{"compound": "MgCdZnO3", "space_group": "P3m1", "system": "(11-20) surface, 4.7 Å thick film", "method": "GGA-PBE", "calculated band gap [eV]": 1.12}
{"compound": "ordered AsSbSe0.5Te2.5", "space_group": "Cm", "system": "neutral Va_Te (site 3 of 5), 30-atom supercell", "method": "GGA-PBE", "mean outward shift of the defect site's first shell of neighbours [Å]": -0.048, "largest shift of a host atom [Å]": 0.604}
{"compound": "FeB-type MnB", "space_group": "Pnma", "system": "(001) surface, 4.1 Å thick film", "method": "r²SCAN", "remark": "doubtful: it includes the strain energy of another functional's geometry", "surface energy [J/m²]": 3.27}
{"compound": "Rb2SbCl6", "system": "film with its surfaces parallel to the (111) planes, ca. 12 Å thick, outermost rubidium exchanged for cesium", "method": "r²SCAN+D3(BJ)", "density of states within about 0.2 eV of the Fermi level [states/eV per atom]": 0.378}
{"compound": "ScVSn2", "space_group": "Pmn2_1", "method": "DFT-LDA", "remark": "doubtful: it includes the strain energy of another functional's geometry", "formation energy [eV per atom]": -0.14}
{"compound": "CaS", "space_group": "R-3m", "system": "(111) biaxial strain, ε_∥ = +1.2%", "method": "HSE06@PBE", "calculated widest gap near the Fermi level [eV]": 3.567, "calculated gap between filled and empty levels [eV]": 3.567, "measured": "unstrained CaS (Fm-3m): band gap = 4.4 eV"}
{"compound": "HfSnMoS6", "system": "Ga_Sn in a sheet, sublattice concentration 1/4", "method": "r²SCAN", "remark": "doubtful", "ionization energy [eV]": 5.82}
{"compound": "KLiTe", "space_group": "P4/nmm", "system": "neutral Te_i, (001)-oriented, in-plane biaxial strain of +1.5%, supercell size 24 atoms", "method": "GGA-PBEsol", "calculated widest gap near the Fermi level [eV]": 1.535, "calculated gap between filled and empty levels [eV]": 1.535}
{"compound": "ilmenite-type ZnSnO3", "system": "(0001) surface, 14.0 Å thick film", "method": "GGA-PBEsol", "calculated band gap [eV]": 1.85, "measured": "bulk ZnSnO3 (R-3): band gap = 3.7 eV (powder, optical absorption)"}
{"compound": "ordered Sn0.25Ge0.75", "space_group": "P-4m2", "method": "GGA-PBEsol", "volume [Å³ per atom]": 26.0}
{"compound": "GaAl3PAs3", "space_group": "Cm", "system": "(010) surface, 8.0 Å film", "method": "GGA-PBE", "mean distance to the nearest neighbour [Å]": 2.411, "distance between the film's outermost nuclei [Å]": 6.623, "shortest distance between two atoms [Å]": 2.346}
{"compound": "GaAlNAs", "space_group": "P3m1", "system": "neutral H_i, 36-atom simulation cell, with respect to the elemental phases", "method": "r²SCAN+SOC", "remark": "doubtful: it includes the strain energy of another functional's geometry", "formation energy [eV]": -0.27}